Computed values

rhombohedral V<sub>6</sub>CoNi<sub>6</sub> in R-3m, No. 166 / PBE / ΔH<sub>f</sub> -0.1 eV per atom
rhombohedral GeS in R3m, No. 160 / PET-OMAD-S (machine-learned potential) / frequency of the lowest Γ-point optical mode (negative values denote imaginary frequencies) 116.0 1/cm
Sn2LaNbO6 in C2/m / PBE / electron effective mass 0.41 m0
NiAs-type MoN in P6<sub>3</sub>/mmc, No. 194 / LDA (remark: doubtful) / bulk modulus B<sub>0</sub> 387 GPa [observed: MoN (hexagonal delta, P63mc): bulk modulus = 335 GPa (powder, synchrotron XRD in diamond-anvil cell)]
tetragonal Pb<sub>2</sub>CGe in P-4m2, No. 115 / PBE / density of electronic states g(E) within roughly 0.2 eV on either side of the Fermi level 0.313 states/eV per atom
WMoTe4 in C2/m / rev-vdW-DF2 (remark: doubtful) / hole eff. mass (directional harmonic avg.) 1.521 m0
hexagonal Cs<sub>3</sub>Fe<sub>2</sub>F<sub>9</sub> in P6<sub>3</sub>/mmc, No. 194 / r2SCAN / largest single-site spin moment (m<sub>max</sub>) 4.240 μ_B
monoclinic ordered HgS<sub>0.75</sub>Se<sub>0.25</sub> in C2/m, No. 12 / LDA / calculated E<sub>g</sub> 0.0 eV